1. HfTa₂CN₂ (P3m1): GGA-PBEsol average volume per atom 11.0 Å^3/atom
2. WMo₃S₈ (P6̄m2): GFN1-xTB (tight binding) (remark: doubtful: it relaxed to a cell whose proportions differ from the given one's by over 8%) average volume per atom 17.6 Å^3/atom
3. IrCo₂Al (Immm), -1.5% strain applied along the [100] axis: MACE-MPA-0 (machine-learned potential) average volume per atom 12.4 Å^3/atom
4. B3 MgSe: GGA-PBEsol average volume per atom 26.2 Å^3/atom
5. BaMgBiCl (P4/nmm), at 1.5 gigapascals: GGA-PBEsol average volume per atom 33.6 Å^3/atom
6. HfSSe (P3m1), +1.5% strain applied along the [11̄00] axis: PET-OMAD-S+D3(BJ) (machine-learned potential) average volume per atom 21.6 Å^3/atom
7. TeSe₅ (C2), biaxially strained by +1% in the (010) plane: PET-OMAD-S (machine-learned potential) average volume per atom 25.6 Å^3/atom
8. CaCoNiAs₂ (I4̄m2): AM05 average volume per atom 16.1 Å^3/atom
9. Al₄Se₃S (P3m1): DFT-LDA average volume per atom 23.3 Å^3/atom
10. LuIn₃ (Pm3̄m): r²SCAN average volume per atom 23.7 Å^3/atom [experiment: volume = 23.59 Å³/atom (diffraction)]
11. FeNiB₂ (Pmn2₁), biaxially strained by -1.2% in the (001) plane: GGA-PBE average volume per atom 7.8 Å^3/atom
12. WMnFe₄ (P6₃mc): GGA-PBEsol average volume per atom 11.3 Å^3/atom
13. Mg2SSe (P3m1): GGA-PBEsol average volume per atom 24.3 Å^3/atom
14. W₃MoO₁₂ (P4/mmm), -3% strain applied along the [100] axis: PET-MAD-S 1.6 (machine-learned potential) average volume per atom 13.3 Å^3/atom
15. B₂CS (R3m), at 1.5 gigapascals: GGA-PBEsol average volume per atom 8.8 Å^3/atom
16. In₃V₃N₈ (Pm), biaxially strained by +2.4% in the (001) plane: GGA-PBE average volume per atom 15.2 Å^3/atom